Simulation summary

Q: What does r2SCAN give for Cu$_{3}$Ag$_{2}$In (C2)?
A: The density of states within about 0.2 eV of the Fermi energy is 0.272 states/eV per atom.

Task: estimate the mBEEF result for InRhF$_{6}$ (R-3).
Answer: mean atomic volume 13.5 Å³ per atom

Task: estimate the PET-OMat-S+D3(BJ) (machine-learned potential) result for Sb$_{2}$S$_{2}$Se (R-3m).
Answer: c$_{44}$ 19.44 GPa and ν$_{H}$ 0.301

Task: estimate the MS1 result for Hf$_{4}$BP$_{3}$ (Pm-3m) (1.5 GPa).
Answer: calculated energy gap 0.00 eV

Q: What does r2SCAN give for Pb2MnWO6 (lead manganese tungstate) (P2_1/c) (remark: not the ground state)?
A: The bulk modulus K is 143 GPa.

Q: What does HSE06 give for Sr$_{2}$SnO$_{4}$ (P4$_{2}$/ncm) (uniaxially strained by +1% along [001], zero transverse strain)?
A: The calculated minimum direct band gap is 4.511 eV, the median photon energy of the optical transitions is 10.81 eV, the ΔE vs. the undeformed cell is 0.856 meV per atom and the tension-positive uniaxial stress is 2.107 GPa.
Measurements on unstrained Sr2SnO4 (Cmce) find an optical gap of 4.6 eV (roughly, at an unstated temperature, by optical absorption).

Task: estimate the HISS result for La$_{3}$CdO$_{4}$ (R-3m) (lattice vectors taken from Cm3CdO4).
Answer: calculated energy gap 0.00 eV

Q: What does HSE06+BSE give for GaNbO$_{4}$ (C2/m)?
A: The binding energy of the lowest zero-momentum exciton is 1.203 eV, the optical gap (lowest bright exciton) is 4.481 eV and the BSE refractive index at 589 nm is 2.096.

Task: estimate the vdW-DF-cx result for Ag9Zn2 (C2/m).
Answer: density of states within about 0.4 eV of the Fermi energy 0.266 states/eV per atom

Q: What does MS-B86bl give for Sr2Au3AlGe4 (P-4m2) (remark: doubtful: it includes the strain energy of another functional's geometry)?
A: The formation energy is -0.56 eV atom⁻¹.

Task: estimate the r2SCAN result for MgLi$_{3}$ (Pm-3m) (using the MgGa$_{3}$ cell parameters) (remark: doubtful).
Answer: mean Fermi speed 8.190 10⁵ m/s

Task: estimate the HSE06 result for Rb$_{3}$ClBr$_{2}$ (P-3m1).
Answer: mean atomic volume 40.5 Å³ per atom

Q: What does MS1 give for MgZr$_{4}$Co$_{5}$ (P4/mmm) (remark: doubtful)?
A: The formation energy is -0.41 eV atom⁻¹.

Task: estimate the r2SCAN result for TiAuF$_{6}$ (Fm-3m).
Answer: density of states within about 0.2 eV of the Fermi energy 0.680 states/eV per atom

Task: estimate the r2SCAN result for CuHg2ScSe4 (Cm).
Answer: average electron effective mass 0.10 m₀

Task: estimate the r2SCAN result for Ti5Ga2N3 (R-3m) (at 4 GPa).
Answer: density of states within about 0.2 eV of the Fermi energy 0.494 states/eV per atom

Task: estimate the r2SCAN result for HfZrTi$_{2}$Nb$_{4}$Ge$_{4}$ (Amm2) (uniaxially strained by +2% along [100], zero transverse strain).
Answer: density of states within about 0.4 eV of the Fermi energy 0.548 states/eV per atom, ΔE vs. the undeformed cell 6.417 meV per atom and tension-positive uniaxial stress 5.779 GPa

Q: What does PET-OMat-S (machine-learned potential) give for LaMn$_{2}$GeSi (I4mm) (biaxially strained by +0.5% in the (001) plane)?
A: The ΔE vs. the undeformed cell is 0.402 meV per atom and the mean in-plane stress (negative in compression) is 0.719 GPa.

Q: What does optB88-vdW give for PdAu$_{2}$Sn$_{4}$ (R-3m) (using the PdAu$_{2}$In$_{4}$ cell parameters)?
A: The calculated energy gap is 0.00 eV.

Task: estimate the MS-B86bl result for ScTi$_{2}$Cr$_{3}$ (P4/mmm) (remark: not the ground state; doubtful: it includes the strain energy of another functional's geometry).
Answer: formation energy 0.20 eV atom⁻¹

Q: What does AM05+SOC give for MnCo2Al (P4/mmm)?
A: The density of states within about 0.4 eV of the Fermi energy is 0.698 states/eV per atom, the largest single-site spin moment (m$_{max}$) is 2.829 Bohr magnetons and the max. abs. orbital moment on a single atom is 0.022 Bohr magnetons.

Task: estimate the LDA result for TaMnIr$_{2}$ (Pmmm) (remark: not the ground state).
Answer: magnetic moment 0.00 μB/atom

Task: estimate the GFN1-xTB (tight binding) result for 21R-SiC (R3m) (+4.5% shear strain between [1-100] and [0001]).
Answer: directionally averaged hole effective mass (harmonic mean) 0.907 m₀, ΔE vs. the undeformed cell 8.360 meV per atom and shearing stress (τ) 5.269 GPa
Experiment gives unstrained SiC (6H, P63mc) a hole mass of 1 m_e.

Q: What does GW (G0W0@PBE) give for WZ AlAs (uniaxial [0001] strain of -2%)?
A: The calculated minimum direct band gap is 2.211 eV.
Experiment gives unstrained AlAs (zincblende, F-43m) a smallest direct gap of 3.14 eV (300 K, transmission).

Q: What does r2SCAN give for Ca$_{2}$CoCuN$_{2}$ (Pmmm)?
A: The unit cell dimension a is 3.545 angstrom, the cell length b is 3.704 angstrom, the lattice parameter c is 6.909 angstrom, the crystal density is 4.221 g/cm^3 and the mean nearest-neighbour (NN) spacing is 2.030 angstrom.

Q: What does MS2 give for L12 PdCu$_{3}$ (Pm-3m)?
A: The calculated energy gap is 0.00 eV.
As measured, PdCu3 (Fm-3m) has a band gap of 0 eV (a metal, no gap).

Task: estimate the LDA (VWN)+SOC result for La2Rh3Zn (R-3m).
Answer: density of states within about 0.2 eV of the Fermi energy 0.488 states/eV per atom

Task: estimate the WC result for Mn$_{3}$FePd$_{2}$ (P4/mmm).
Answer: density of states within about 0.2 eV of the Fermi energy 0.769 states/eV per atom, spin polarization P close to the Fermi level 19.87 % and largest single-site spin moment (m$_{max}$) 3.671 Bohr magnetons

Q: What does PET-OMat-S (machine-learned potential) give for La$_{2}$Au$_{2}$CuPt$_{3}$ (Cm) (biaxially strained by +2.4% in the (001) plane)?
A: The ΔE vs. the undeformed cell is 8.189 meV per atom and the mean in-plane stress (negative in compression) is 2.489 GPa.

Task: estimate the AM05 result for Ti$_{4}$GaSn (P-6m2) (biaxially strained by +1% in the (0001) plane, cell otherwise fixed).
Answer: calculated energy gap 0.00 eV

Q: What does r2SCAN give for MgCd$_{2}$ZnS$_{4}$ (P-42m)?
A: The calculated energy gap is 2.26 eV.

Task: estimate the r2SCAN result for ordered AlP$_{0.875}$As$_{0.125}$ (Fmm2) (using the Ga$_{8}$P$_{7}$As cell parameters).
Answer: calculated energy gap 1.79 eV